When dimolybdenum carbide (space group Pbcn) ((001) plane strained biaxially by +1%) is calculated with PBEsol (remark: doubtful: it includes the strain energy of another functional's geometry), the E(ε) − E(0) is -0.070 meV/atom.
We ran r2SCAN on cobalt monogermanide (space group Pm-3m) and found that its mean density of states in a window of roughly ±0.2 eV centred on E_F is 0.257 states/eV per atom, its spin polarization near the Fermi level is 30.80 % and its maximum local spin moment is 0.979 μB.
We ran PBEsol on Al2NbRu3 (space group Cmmm) and found that its first-shell Nb bond distance (max.) is 2.641 Å.
When ClISr (space group F-43m) is calculated with MACE-MPA-0 (machine-learned potential), the average volume per atom is 36.7 Å³/atom.
When Mg4SnZnO6 (space group P2/m) is calculated with PBEsol, the ΔH_f is -2.15 eV/atom.
When InO6Sc3 (space group Cm) is calculated with WC, the average electron effective mass is 0.53 m0.
When Ge4IrPt3 (space group Pm) (constrained to the IrPt3Si4 lattice) is calculated with PBE+SOC, the calculated energy gap is 0.00 eV.
We ran PBEsol on O8Ti3Zr (space group C222) (uniaxial strain ε = -1.5% along [001]) and found that its unit-cell parameter a is 5.440 Å, its lattice constant b is 9.958 Å, its unit-cell edge length c is 5.333 Å, its mass density is 4.171 g/cm^3, its ⟨d_NN⟩ is 1.933 Å and its shortest Zr–neighbor distance in the first coordination shell is 2.037 Å.
We ran LDA on CdCu2O5Zn2 (space group R3m) and found that its mean density of states in a window of roughly ±0.2 eV centred on E_F is 0.577 states/eV per atom.
When Co4GaMn2Pb (space group R-3m) is calculated with PBE, the net magnetic moment μ is 1.15 μB/atom.
We ran LDA on Cu5Ni (space group C2/m) (+2% biaxial (001) strain at constant perpendicular cell length) and found that its mean density of states in a window of roughly ±0.2 eV centred on E_F is 0.408 states/eV per atom, its E(ε) − E(0) is 11.09 meV/atom and its average in-plane normal stress (+ tensile, − compressive) is 8.194 GPa.
We ran PBEsol on CuAu-ordered copper indium sulfide (space group P-4m2) (uniaxial strain ε = -1% along [100]) (remark: without LO-TO splitting) and found that its highest phonon wavenumber at q = 0 (without LO–TO splitting) is 305 cm-1. Experiment gives unstrained CuInS2 (I-42d) a highest zone-centre phonon of 328 cm⁻¹ (infrared spectroscopy).
We ran r2SCAN on GaInPSb (space group R3m) (remark: doubtful: it includes the strain energy of another functional's geometry) and found that its ΔH_f is -0.31 eV/atom.
We ran PBE on Ti5Nb2N7 (space group C2/m) and found that its average volume per atom is 9.9 Å³/atom.
We ran MACE-MPA-0 (machine-learned potential) on PbRuS4 (space group Cmmm) and found that its ΔH_f is 0.00 eV/atom.
When Mo4S3Se5 (space group Cm) is calculated with PBE+D3(BJ), the average volume per atom is 18.8 Å³/atom.
When AlGaN2 (space group P3m1) (+4.5% biaxial (0001) strain at constant perpendicular cell length) is calculated with PBEsol, the calculated energy gap is 2.10 eV.
We ran SevenNet-0 (machine-learned potential) on GeHfO2S (space group P4/mmm) and found that its lowest zone-center optical phonon frequency (negative if imaginary) is -204.2 cm-1.
When HfSi2Ta (space group Pmmm) is calculated with r2SCAN, the mean density of states in a window of roughly ±0.2 eV centred on E_F is 0.462 states/eV per atom.
When an atomically thin sheet of copper indium telluride is calculated with PBEsol+D3(BJ), the calculated minimum direct energy gap is 1.041 eV.
When an atomically thin sheet of Mo2ReS3Se3 (under an in-plane biaxial strain of -1%) is calculated with MACE-MPA-0 (machine-learned potential), the E(ε) − E(0) is 3.553 meV/atom and the mean in-plane 2D stress (positive = tensile) is -1.879 N/m.
We ran PBE on HfO6W2 (space group C2) and found that its average volume per atom is 14.1 Å³/atom.
When MnPdTi2O6 (space group R3) is calculated with r2SCAN, the maximum local spin moment is 3.954 μB.
We ran PBE on Nb2AsP (space group Cm) (-0.8% uniaxial strain along [100]) and found that its calculated energy gap is 0.00 eV.